DFT results

rhombohedral scandium aluminate (ScAlO₃) (R3̄, No. 148)
functional: rigid-ion Morse (force field)
VRH shear modulus G: 104.1 GPa
modulus of elasticity (Hill average): 272.6 GPa
elastic stiffness constant C11: 406.6 GPa
elastic stiffness constant C12: 158.8 GPa
elastic stiffness constant C13: 152.2 GPa
elastic stiffness constant C33: 400.4 GPa
experimental value: ScAlO3 (perovskite, Pnma): shear modulus = 140 GPa (isotropic aggregate value)

SrSnP, (100) film, about 9 Å thick (on the ordered crystal's own axes), with Ga for the outermost Sn
functional: DFT-PBE
remark: doubtful
density of states N(E) averaged over approximately E_F ± 0.2 eV: 0.258 states/eV per atom

wurtzite InP (P63mc)
functional: DFT-PBEsol
theoretical largest E_g near the Fermi energy: 0.633 eV
theoretical energy of the lowest unoccupied state relative to the highest occupied state: 0.633 eV
experimental value: InP (P63mc): band gap = 1.42 eV (nanostructure, 300 K, photoluminescence)

orthorhombic Ta₂NbWAl₁₂ (Pmmm, No. 47), zinc-on-aluminum substitution (site 1 of 6), 1 of 24 replaced
functional: DFT-PBE
remark: doubtful: it includes the strain energy of another functional's geometry
substitution energy E_sub: -0.26 eV